PBEsol predicts that monoclinic ScGa2In3N6 (space group C2/m) has a longitudinal speed of sound in a polycrystal of 6.685 km/s, a transverse speed of sound in a polycrystal of 3.730 km/s and an elastic Debye temperature of 550.6 K.
PBE0@PBE predicts that the (010) surface plane of orthorhombic Al2GaP2As (space group Imm2) (3.9 Å film) has an ionization potential of 6.41 eV.
PBE predicts that the (100) surface plane of monoclinic Mg5Zn2O7 (space group C2/m) (9.4 Å film) has an electron affinity of 2.57 eV.
HSE06 predicts that the (11-20) surface of NaInSe2 (space group R-3m) (7.9 Å film) has an electron affinity of 3.28 eV.
PBEsol gives tetragonal K8Ta4Sb4O23N (space group P4mm) a largest spin moment on one atom of 0.492 μB.
PBE predicts that ferroelectric LiTaO3 has a density of 7.232 g/cm³, a mean distance to the nearest neighbour of 1.952 Å, a lattice constant a of 5.192 Å, a lattice constant c of 13.92 Å and a mean distance from Ta to its 3 nearest neighbours of 1.923 Å. When it is measured, the density is 7450 kg/m³, or 7.45 g/cm³ (single crystal, trigonal 3m) and a = 5.154, c = 13.783 Å (293 K, diffraction).
PBEsol gives the (110) surface plane of orthorhombic Mo2CoNi (space group Pmmm) (4.3 Å film) (remark: doubtful: it includes the strain energy of another functional's geometry) a surface energy of 2.72 J/m2.
r²SCAN+D3(BJ) gives a two-dimensional (2D) nanosheet of trigonal SnSSe (space group P3m1) (2 layers) an electron affinity of 5.46 eV.
PBEsol gives the (11-20) surface plane of trigonal Ag2PdSn (space group P3m1) (7.7 Å film) a work function of 4.23 eV.
LDA gives cubic Ag2O (space group Pn-3m) (remark: doubtful: it includes the strain energy of another functional's geometry) a formation energy of -0.05 eV/atom. When it is measured, the formation enthalpy is -31 kJ/mol (cubic, 298 K).
PBE gives the (110) surface plane of cubic BaCl2 (space group Fm-3m) (7.7 Å film) an ionization potential of 5.95 eV.
MS2 gives a neutral vacant As site (VAs) in trigonal InGa3P3As (space group P3m1) (32-atom cell) (remark: doubtful) a net spin moment of the cell of 0.071 μB and a largest spin moment on one atom of 0.007 μB.
r2SCAN gives the (110) surface plane of CsCl-type PdCu (18.8 Å film) a work function of 5.04 eV.
MS2 predicts that a sheet of Bi2BrI5 (remark: doubtful) has an ionization potential of 6.73 eV.
PBE gives a two-dimensional (2D) nanosheet of HfZrSeS5 an electron affinity of 4.75 eV.
PBEsol predicts that the (010) surface plane of orthorhombic Cd3SeTe2 (space group Imm2) (20.2 Å film) has a calculated smallest direct gap of 0.861 eV.
HSEsol gives the (110) surface plane of chalcopyrite CuGaSe2 (8.0 Å film) a calculated band gap of 1.96 eV. When bulk CuGaSe2 (I-42d) is measured, the band gap is 1.6 eV.
PBE gives Si substituting for Bi in a sheet of Bi2Te3 (25% Si) a work function of 4.89 eV.
r²SCAN+D3(BJ) gives monoclinic Mg2Zn3SeTe4 (space group Cm) a calculated widest gap near the Fermi level of 1.045 eV and a calculated gap between filled and empty levels of 1.045 eV.
LDA predicts that tetragonal Si2GeC (space group P-4m2) has a density of states within about 0.4 eV of the Fermi level of 0.186 states/eV per atom.
PBEsol predicts that the (100) surface plane of tetragonal Cs2InAlBr4Cl2 (space group I4/mmm) (15.8 Å film) (remark: doubtful: the cells may differ in a second way, such as a distortion that only some of them made, so their differences needn't come from the stated change) has an ionization potential of 5.80 eV.
rigid-ion Morse (force field) predicts that monoclinic Ca2ZrTiO6 (space group C2/m) has a bulk modulus of 184 GPa.
PBE predicts that the (110) surface plane of tetragonal ordered Zr0.5Ti0.5N (space group P4/mmm) (8.9 Å film) has a mean distance to the nearest neighbour of 2.130 Å, a distance between the film's outermost nuclei of 6.834 Å and a shortest distance between two atoms of 2.010 Å.
MACE-MPA-0 (machine-learned potential) gives tetragonal Zr2GeSiO8 (space group I-4) a volume of 10.6 Å³/atom.
r2SCAN gives the (10-10) surface plane of hexagonal KSnAs (space group P63mc) (10.7 Å film) a mean distance to the nearest neighbour of 2.884 Å, a distance between the film's outermost nuclei of 9.945 Å and a shortest distance between two atoms of 2.641 Å.
PBE gives the (110) surface plane of fluorite-type AuIn2 (9.5 Å film) a work function of 4.12 eV.
PBEsol gives the (001) surface plane of monoclinic AlTaO4 (space group C2/m) (12.3 Å film) a calculated smallest direct gap of 3.951 eV.
PBE gives Bh CoPt (space group P-6m2) a density of states within about 0.2 eV of the Fermi level of 0.961 states/eV per atom, a mean Fermi velocity of 3.757 10⁵ m/s, a spin polarisation near the Fermi level of -64.10 % and a largest spin moment on one atom of 1.886 μB. As measured, CoPt (CuAuI type, P4/mmm) has an ordered moment of 1.6 μB (for Co, atomically ordered).
LDA gives the (110) surface plane of tetragonal ordered PbS0.5Se0.5 (space group P4/mmm) (9.0 Å film) a calculated band gap of 0.62 eV. In experiments on bulk PbS0.5Se0.5 (alloy, Fm-3m), the band gap is 0.33 eV (300 K).
PBE gives the (010) surface plane of monoclinic ordered Sb2Te1.5Se1.5 (space group Cm) (4.1 Å film) an electron affinity of 3.28 eV.
PBEsol predicts that the (001) surface plane of tetragonal NiIrGe (space group P4/nmm) (18.3 Å film) has a mean distance to the nearest neighbour of 2.422 Å, a distance between the film's outermost nuclei of 15.93 Å and a shortest distance between two atoms of 2.380 Å.
PBE predicts that the (010) surface of CaMgF4 (space group Cmmm) (3.6 Å film) has a mean distance to the nearest neighbour of 2.097 Å, a distance between the film's outermost nuclei of 2.460 Å and a shortest distance between two atoms of 2.070 Å.